* La₂CrReN₆ (Fm3̄m): DFT-r2SCAN computed electronic band gap 0.0 eV
* BaF2 (P4/nmm), compare: structure: RPBE against the same structure DFT-RPBE total energy minus that of the lower structure reported for this attempt 83 meV atom⁻¹
* AlSeCl₇ (P1): r2SCAN+rVV10 total magnetic moment per atom 0.0 Bohr magnetons per atom
* Cs₂TlNiF₆ (R3̄m): r2SCAN+U total magnetic moment per atom 0.0 Bohr magnetons per atom
* Ti₂Co₃Si₂ (R3m): DFT-r2SCAN density 6.22 g/cm^3, decomposition energy (negative if stable) 48 meV atom⁻¹, atomisation energy per atom 5.37 eV atom⁻¹, Fermi-level density of states 0.50 per eV per atom
* FeSnF6 (P-1): r2SCAN+U density 4.36 g/cm^3, decomposition energy (negative if stable) -47 meV atom⁻¹
* MnScZrF₉ (P3m1): DFT-r2SCAN density 2.92 g/cm^3, decomposition energy (negative if stable) 23 meV atom⁻¹, atomisation energy per atom 5.54 eV atom⁻¹
* Rb₂K₂Lu₄Nb₂O₁₃ (C2/c): DFT-r2SCAN total magnetic moment per atom 0.0 Bohr magnetons per atom
* LiCr2F6 (P321): r2SCAN+U E_f -3.0 eV atom⁻¹
* HgFe₂Se₄ (Fd3̄m): r2SCAN+rVV10 maximum magnetic moment on an individual atom 3.66 μ_B, saturation magnetization 0.00 T, absolute value of the spin polarization at E_F 0.0 %, lowest energy among non-FM spin configurations, referenced to FM -131 meV per magnetic atom
* H₂Cl₂O₅ (P2₁/m): r2SCAN+D4 E_f -0.2 eV atom⁻¹
* Bi₂TeSe₂ (Pnma): r2SCAN+rVV10 volume per atom 31 A^3/atom; vs observed: Bi2TeSe2 (R-3m): volume 29.43 Å³/atom (diffraction)
* Hf₃Au₂ (P4₂/mnm): DFT-PBE density 15.11 g/cm^3, decomposition energy (negative if stable) 91 meV atom⁻¹, atomisation energy per atom 5.46 eV atom⁻¹, Fermi-level density of states 1.10 per eV per atom
* Cs₂HfW(CN)₆ (Fm3̄m): DFT-r2SCAN E_f -0.4 eV atom⁻¹
* BaBeSi₂O₆ (P2₁): DFT-HSE06 computed smallest direct band-gap energy E_g,dir 7.29 eV
* Zr₂NiSb₄ (P4̄m2): DFT-PBE computed electronic band gap 0.0 eV